Computed values

formula; space group; case; functional; remark; result; experimental value
AuNi2Sn4; R-3m; -; PBEsol; -; mean density of states in a window of roughly ±0.2 eV centred on EF 0.378 states/eV per atom; -
Ac4Cu4O4S3Se; I4mm; -; r2SCAN; -; mean atomic volume 18.5 Å³/atom; -
iron monophosphide; C2/m; -; HSE06; -; mean atomic volume 11.0 Å³/atom; FeP (Pna21): volume = 11.65 Å³/atom (diffraction)
polonium; R-3m; -; PBEsol; -; "lattice parameter a 4.764 Å; cell length c 5.449 Å; calculated density 9.723 g cm⁻³; mean distance to the closest neighbouring atom 3.296 Å; minimum distance between any two atoms 3.296 Å"; a = 5.09, c = 4.93 Å (R-3m, above 348 K, hexagonal axes), density = 9.47 g/cm³ (β, rhombohedral, 348 K)
ordered Hf0.8Ti0.2N; I4/m; (001) face, 6.7-Å-thick slab; HSE06; -; theoretical Eg 0.00 eV; -
lead diselenide; I4/mcm; selenium-site carbon (C(Se)), doped with 6.25% carbon; PBEsol; doubtful: the moment doesn't fit the electron count, so bands are partly filled on this k-mesh; "cell spin magnetic moment 0.513 μ_B; largest local magnetic moment (spin contribution) 0.120 μ_B"; -
CGe8Sn; R3m; (11-20) face, 7.9-Å-thick slab; PBEsol; -; WF 4.52 eV; -
Cr2InCl6; P-31m; (11-20) surface, 9.3 Å film; PBEsol; -; ionization energy 5.27 eV; -
CoCuNi2Pt; C2; -; PET-OMat-S (machine-learned potential); -; "polycrystalline shear wave velocity 2.551 km/s; Debye temperature ΘD from the average sound velocity 370.9 K"; -
KNaS; Pnma; -; HSEsol; -; "theoretical largest Eg near the Fermi energy 3.610 eV; theoretical HOMO-LUMO gap 3.610 eV"; -
Ag2BiK4Sb; Amm2; -; BEEF-vdW; -; electron band mass 0.19 mₑ; -
Al8CoPt2Rh3; Cm; -; r2SCAN; -; "mean density of states in a window of roughly ±0.4 eV centred on EF 0.305 states/eV per atom; mixing energy relative to Co2PtAl4 and Rh2PtAl4 in the R-3m structure 3.510 meV/atom"; -
ordered HfSe1.8Te0.2; P3m1; selenium-site antimony (Sb(Se)) (site 1 of 9), 1 out of 27; PET-OMat-S (machine-learned potential); doubtful: it includes the strain energy of another functional's geometry; energy of substitution 2.61 eV; -
Ga5NiPdSr; Imm2; (010) face, 10.7-Å-thick slab; PBEsol; -; WF 3.98 eV; -
Cu2In2S6Si; Cc; neutral missing indium atom (V(In)) (site 1 of 2), 44-atom supercell; MS-PBEl; doubtful: the moment doesn't fit the electron count, so bands are partly filled on this k-mesh; "theoretical largest Eg near the Fermi energy 0.692 eV; theoretical HOMO-LUMO gap 0.000 eV"; -
HgPb5Te6; C2/m; (010) face, 20.3-Å-thick slab; r2SCAN; -; "mean distance to the closest neighbouring atom 3.035 Å; film thickness (nucleus to nucleus) 19.07 Å; minimum distance between any two atoms 2.658 Å"; -